First-principles data

r2SCAN meta-GGA run on chalcopyrite ZnGeSb2 (I-42d) (remark: without LO-TO splitting) finished: top zone-centre optical mode = 227 cm⁻¹
GFN1-xTB (tight binding) run on zincblende SiGe, +3.6% [001] uniaxial strain finished: lowest optical phonon frequency at Γ (imaginary shown as negative) = 322.6 cm⁻¹
r2SCAN meta-GGA run on Ga4AlPSb4 (R3m) (remark: without LO-TO splitting) finished: top zone-centre optical mode = 348 cm⁻¹
revTPSS run on Sn2Ge2SSe3 (R3m) (remark: doubtful: it relaxed to a cell whose proportions differ from the given one's by over 8%) finished: volume per atom = 24.0 Å³ per atom
SG4 run on Si2CGe (P-4m2) finished: volume per atom = 14.8 Å³ per atom
HSE06 hybrid DFT run on SrZrP2O8 (P-3) finished: formation energy = -2.94 eV per atom
GGA-PBEsol run on InGa3As2Sb2 (Amm2) (remark: without LO-TO splitting) finished: top zone-centre optical mode = 228 cm⁻¹
GGA-PBEsol run on HfSn2PtS8 (C2/m) (remark: without LO-TO splitting) finished: top zone-centre optical mode = 331 cm⁻¹
HSE06 hybrid DFT run on KRbAuBr3Cl (Pm) finished: bulk modulus = 11 GPa
GGA-PBEsol run on VNi (P2_1/m), -1.6% [010] uniaxial strain finished: volume per atom = 11.4 Å³ per atom
HSE12+SOC run on HfSnSe2Te2 (C2/m), (100) in-plane biaxial strain of +1% finished: N(E) within ~0.2 eV of EF = 0.327 states/eV per atom
GGA-PBEsol run on TaTiHf2Nb2Si4 (P2/m) finished: bulk modulus = 183 GPa
DD-r²SCANH+SOC run on Rb2Li2TeSe (Imma) finished: calculated direct gap Eg,dir = 3.928 eV
HSE06 hybrid DFT run on NbRu3 (Pmm2) (remark: doubtful: it includes the strain energy of another functional's geometry) finished: formation energy = -0.11 eV per atom
TASK run on orthorhombic MgSiN2 (Pna21), -2.4% uniaxial strain along [100] finished: calculated direct gap Eg,dir = 6.470 eV [measured: MgSiN2 (Pna21): smallest direct gap 6.35 eV (film, optical transmittance)]
GGA-PBEsol run on Cd2Mg4SOTe4 (C2) (remark: doubtful) finished: ⟨ε∞⟩ = 6.643, n_avg (long-wavelength limit, mean over directions) = 2.577
MACE-MPA-0+D3(BJ) (machine-learned potential) run on Cu2CdIn2Se5 (Cm) finished: formation energy = -0.43 eV per atom
GGA-PBEsol run on SnPbGe3Si3 (Pm), (001) in-plane biaxial strain of +1.6% finished: lattice parameter a = 7.284 Å, b = 4.201 Å, c lattice constant = 7.126 Å, mass density = 5.110 g/cc, average nearest-neighbor distance ⟨dNN⟩ = 2.501 Å, minimum distance from Ge to its nearest neighbors = 2.444 Å
vdW-DF2 run on Pd3Sn (Pmmn) finished: volume per atom = 18.3 Å³ per atom [measured: Pd3Sn (Pm-3m): volume 15.71 Å³/atom (diffraction)]
HSE06+BSE run on SrCaO2 (P4/mmm) finished: index of refraction n at a wavelength of 589 nm accounting for electron-hole attraction = 2.042
HSE06 hybrid DFT run on Pb2SeTe (P4/nmm) finished: calculated band gap Eg = 0.83 eV [measured: PbSe0.5Te0.5 (alloy, Fm-3m): band gap 0.3 eV (300 K, optical gap)]
PET-OMat-S (machine-learned potential) run on W3NbC4 (P-6m2) (remark: without LO-TO splitting) finished: top zone-centre optical mode = 739 cm⁻¹
HSE06 hybrid DFT run on Sc3Co2Ni (P4/mmm) finished: volume per atom = 16.3 Å³ per atom
HSE12s run on In3AlPSb3 (P3m1) finished: calculated band gap Eg = 0.00 eV